Computed values

Sr2LaRuO6 [P-1] | WC | average volume per atom: 15 A^3/atom
Sn2S2TeSe [Pmc21] | rev-vdW-DF2 | average volume per atom: 26 A^3/atom
Rb₂KNb₃O₉ [P3m1], at 3 GPa | HSE06 | volumetric strain: -2.714 %
LaCrS₃ [R3̄] | HSE06 | calculated direct gap Eg,dir: 1.442 eV | largest atomic spin magnetic moment: 3.002 μ_B
PdS [P6₃/mmc], -1% biaxial strain in the (0001) plane | MACE-MPA-0 (machine-learned potential) (remark: without LO-TO splitting) | highest-frequency Γ mode without LO–TO splitting: 200 cm⁻¹; vs measured: unstrained PdS (tetragonal PdS, P42/m): highest zone-centre phonon = 400.1 cm⁻¹ (ceramic, 10 K, Raman scattering)
PtHgF6 [R-3] | SevenNet-0 (machine-learned potential) | average volume per atom: 15 A^3/atom
SnPtSSe₃ [Cm] | rev-vdW-DF2 | absorption edge at α = 10 μm⁻¹: 1.143 eV | reflectance R at λ = 589 nm: 46.21 % | 589 nm refractive index: 4.284 | extinction coefficient at 589 nm: 1.983 | 193 nm refractive index: 1.779 | extinction coefficient at 193 nm: 2.244
PbCdSe₂ [P3m1] | HSE06 | electron effective mass: 0.25 m_0
MnCo₂Al₃ [P4/mmm] | PBEsol | lattice constant a: 2.817 Å | lattice parameter c: 8.809 Å | density: 6.028 g/cm³ | avg. NN distance rNN: 2.458 Å
MnZn [P4/mmm], spins parallel | r2SCAN (remark: doubtful) | average volume per atom: 14 A^3/atom; vs measured: MnZn (Pm-3m): volume = 14.47 Å³/atom (diffraction)
MnFe5CoNi [Immm], -3% biaxial strain in the (001) plane | MEAM (force field) | average volume per atom: 12 A^3/atom
Na₂LiWO₃F₃ [R3] | HSE06 | heat of formation: -2.6 eV per atom